First-principles data

orthorhombic Ni2Si by revTPSS => DOS within ~0.4 eV of E_F 0.419 states/eV per atom
WSiGe [Pmmn, orthorhombic], Zr_W (next to 6 Ge and 4 Si), 1 in 8 by r2SCAN meta-GGA => DOS within ~0.4 eV of E_F 0.214 states/eV per atom
SnPtSe4 [P-3m1, trigonal], Cr_Sn, 1 in 4 by rev-vdW-DF2 => DOS within ~0.4 eV of E_F 0.238 states/eV per atom, spin polarization near the Fermi level -9.03 %, total spin moment per cell 2.785 Bohr magnetons, largest local magnetic moment (spin contribution) 2.693 Bohr magnetons
Ta3VZr4C4N4 [P3m1], Mo substituting for Ta, 1 in 6 by r2SCAN meta-GGA => DOS within ~0.4 eV of E_F 0.558 states/eV per atom
TaNbN2 [P3m1] by LAK => DOS within ~0.4 eV of E_F 0.153 states/eV per atom
Ti2NbMoAl12 [Pmmm, orthorhombic], neutral V_Al (site 3 of 6), 32-atom cell by DFT (PBEsol) => DOS within ~0.4 eV of E_F 0.399 states/eV per atom
MoN [P63/mmc], W substituting for Mo (site 2 of 2), 1 in 16 by DFT (PBE) => DOS within ~0.4 eV of E_F 0.418 states/eV per atom
HfNbN2 [P3m1, trigonal], neutral V_Nb, 36-atom cell by DFT-LDA => DOS within ~0.4 eV of E_F 0.351 states/eV per atom
TaCo3Al2 [Pmma, orthorhombic] by DFT (PBE) => DOS within ~0.4 eV of E_F 0.566 states/eV per atom, spin polarization near the Fermi level 24.91 %, largest local magnetic moment (spin contribution) 0.700 Bohr magnetons
Ta3Al5 [Pmmm, orthorhombic] by DFT (PBEsol) => DOS within ~0.4 eV of E_F 0.494 states/eV per atom
BiTaSe4 [P-6m2], Pb substituting for Bi, under -1.5% of biaxial strain in the (0001) plane, 1 in 4 by PBE+D3(BJ) => DOS within ~0.4 eV of E_F 0.671 states/eV per atom
B19 TiPt by DFT (PBEsol) => DOS within ~0.4 eV of E_F 1.009 states/eV per atom
PtHgIn [P42/mmc, tetragonal] by DFT (PBEsol) (remark: doubtful: the k-mesh, or the interpolation on it, may be too coarse) => DOS within ~0.4 eV of E_F 0.417 states/eV per atom
TiMoW2Ge8 [Pm, monoclinic] by DFT (PBEsol) => DOS within ~0.4 eV of E_F 0.344 states/eV per atom, formation energy referenced to the Pm phases of TiMo3Ge8 and TiW3Ge8 -0.678 meV atom⁻¹
MnS2 [Fd-3m, cubic], Cr_Mn, 12.5% Cr by DFT (PBEsol) => DOS within ~0.4 eV of E_F 0.451 states/eV per atom, total spin moment per cell 21.74 Bohr magnetons, largest local magnetic moment (spin contribution) 2.710 Bohr magnetons
NbS [P-3m1, trigonal], neutral C_i, 36-atom cell by SCAN => DOS within ~0.4 eV of E_F 0.548 states/eV per atom
Mn2AlB2 MAB phase by vdW-DF-cx => DOS within ~0.4 eV of E_F 0.584 states/eV per atom, spin polarization near the Fermi level 15.61 %, largest local magnetic moment (spin contribution) 0.349 Bohr magnetons; vs measured: ordered moment 0.71 μB (for Mn, 1.6 K, neutron powder diffraction)
NbWS2Te2 [P3m1, trigonal] by r2SCAN meta-GGA (remark: doubtful) => DOS within ~0.4 eV of E_F 0.430 states/eV per atom
Si7C3Ge4 [R3m, rhombohedral], P_Ge (next to 4 Si), 8.33% P by r2SCAN meta-GGA => DOS within ~0.4 eV of E_F 0.132 states/eV per atom
WVC2 [Pmm2], B substituting for C (next to 4 V and 2 W), 12.5% B by DFT (PBE) => DOS within ~0.4 eV of E_F 0.715 states/eV per atom, spin polarization near the Fermi level -5.50 %, total spin moment per cell 0.875 Bohr magnetons, largest local magnetic moment (spin contribution) 0.126 Bohr magnetons
D022 VAl3 [I4/mmm, tetragonal] by DFT-LDA => DOS within ~0.4 eV of E_F 0.311 states/eV per atom
Ge2InSbTe5 [P3m1, trigonal] by rVV10 => DOS within ~0.4 eV of E_F 0.339 states/eV per atom
PbCdSnTe3 [P3m1], neutral Pb interstitial, 24-atom cell by DFT (PBEsol) => DOS within ~0.4 eV of E_F 0.251 states/eV per atom
TaS2, neutral V_S in a sheet, 36-atom cell by DFT (PBE) => DOS within ~0.4 eV of E_F 0.317 states/eV per atom